* AlGa3P2Sb2 (C2): r²SCAN volume 24.2 Å³/atom
* Al₃As₅B₂ (R3m), under biaxial strain of -1.2% in the (101̄0) plane: PET-OMat-S (machine-learned potential) volume 19.3 Å³/atom
* Ba₃Lu₄O₉ (R32), under biaxial strain of +1% in the (0001) plane: r²SCAN volume 16.4 Å³/atom [measured: unstrained Ba3Lu4O9 (R3): volume = 16.24 Å³/atom (diffraction)]
* Ca2Zn3 (Immm): GGA-PBEsol volume 21.8 Å³/atom
* AgCuIn₄Sn₄ (Amm2): PET-OMAD-S (machine-learned potential) volume 23.2 Å³/atom
* AsGePSn (R3m): PET-OMat-S (machine-learned potential) volume 25.8 Å³/atom
* AsMg₂PSr (P3m1): GGA-PBEsol volume 23.7 Å³/atom
* GaAlB2P4 (Amm2), -1% biaxial strain in the (001) plane: GGA-PBEsol volume 15.4 Å³/atom
* ZrN (P63/mmc): PET-OMAD-S (machine-learned potential) volume 11.7 Å³/atom [measured: ZrN (Fm-3m): volume = 11.99 Å³/atom (diffraction)]
* BeCd₂S₄Zn (R3m), +1.2% uniaxial strain parallel to [112̄0]: r²SCAN volume 21.1 Å³/atom
* In2GaAlS4 (I-4): DFT-LDA volume 22.7 Å³/atom
* AgO₂Pd (R3̄m): MACE-MPA-0 (machine-learned potential) volume 14.2 Å³/atom
* Ba₂IrO₆Zn (Fm3̄m): r²SCAN (remark: not the ground state) volume 13.3 Å³/atom
* Au₈BaCaSr₂ (C2/m): GGA-PBEsol volume 24.4 Å³/atom
* CGeTi₂ MAX phase: r2SCAN+D3(BJ)-ATM volume 13.2 Å³/atom
* Br₂CsIn (R3̄m): r²SCAN volume 42.4 Å³/atom
* AgZrZn2 (P4/mmm): r2SCAN+SOC volume 16.9 Å³/atom
* Cs4RbCuO2Te (P4/mmm): HSE volume 37.1 Å³/atom
* Cu3PS4 (Pmn21), -1.5% biaxial strain in the (010) plane: DFT-LDA volume 16.1 Å³/atom [measured: unstrained Cu3PS4 (Pmn21): volume = 17.52 Å³/atom (diffraction)]
* K₂Mg₃Na₂P₄Zn (Fmm2): r²SCAN volume 22.7 Å³/atom
* Ba₃La (Pm3̄m): MACE-MPA-0 (machine-learned potential) volume 54.1 Å³/atom
* Ag₂SrY (P4/mmm): r²SCAN volume 26.6 Å³/atom
* MnFe2Ni3 (P2/m): GGA-PBEsol volume 10.8 Å³/atom
* AlH₆NaSr (F4̄3m): rSCAN volume 11.1 Å³/atom